DFT results

Formula  Space group  System  Theory  Result  measured
YHBrI  P6₃mc  -  PET-OMAD-S+D3(BJ) (machine-learned potential)  wavenumber of the lowest-lying optical phonon at the Brillouin zone centre (negative if imaginary) 20.04 1/cm  -
Ag2Cd2In2TeSe5  P1  on the lattice of Ag2Zn2In2TeSe5  r2SCAN  wavenumber of the lowest-lying optical phonon at the Brillouin zone centre (negative if imaginary) 13.10 1/cm  -
Mo₂Ta  Fd3̄m  -  HISS  wavenumber of the lowest-lying optical phonon at the Brillouin zone centre (negative if imaginary) 121.0 1/cm  -
Mn₂Sr₂OTe₂F₂  I4/mmm  in the Sr₂Mn₂OSe₂F₂ lattice  HSE06  wavenumber of the lowest-lying optical phonon at the Brillouin zone centre (negative if imaginary) 78.65 1/cm  -
antifluorite Li₂O  -  (110) plane strained biaxially by +0.8%  PBEsol  wavenumber of the lowest-lying optical phonon at the Brillouin zone centre (negative if imaginary) 423.0 1/cm; mean high-frequency relative permittivity 2.948; long-wavelength index of refraction (isotropic average) 1.717  unstrained Li2O (Fm-3m): electronic permittivity 2.68 (infrared reflectivity); unstrained Li2O (cubic, Fm-3m): refractive index 1.644 (at 589 nm, 298 K)
SnSrCs₂Te₄  I4̄2m  in the Rb₂SrSnTe₄ lattice  PET-MAD-S 1.6 (machine-learned potential)  wavenumber of the lowest-lying optical phonon at the Brillouin zone centre (negative if imaginary) 38.43 1/cm  -
Al₂Co  Fm3̄m  -  SevenNet-l3i5 (machine-learned potential)  wavenumber of the lowest-lying optical phonon at the Brillouin zone centre (negative if imaginary) 252.1 1/cm  -
ScNb2Zn  P4/mmm  -  HISS  wavenumber of the lowest-lying optical phonon at the Brillouin zone centre (negative if imaginary) 133.8 1/cm  -